Simulation summary

Task: estimate the r2SCAN+D4 result for tetragonal UAs2 [P4/nmm].
Answer: formation enthalpy -0.89 eV per atom
Measurements on it find a formation enthalpy of -252 kJ/mol (298 K).

Q: What does revPBE+D3 give for cubic ScF3?
A: The bulk elastic modulus is 87 GPa.
In experiments on it, the bulk modulus is 61 GPa (290 K, neutron powder diffraction).

Q: What does B3LYP give for orthoferrite SmFeO3 [Pnma]?
A: The unit-cell parameter a is 5.681 angstrom, the lattice constant b is 7.763 angstrom and the lattice parameter c is 5.422 angstrom.
Experiment gives SmFeO3 (Pnma) a = 5.592, b = 7.706, c = 5.398 Å (diffraction, on the paper's own axes).

Task: estimate the DD-RSH-CAM result for half-Heusler YNiSb (on the r2SCAN structure).
Answer: computed smallest direct gap 1.30 eV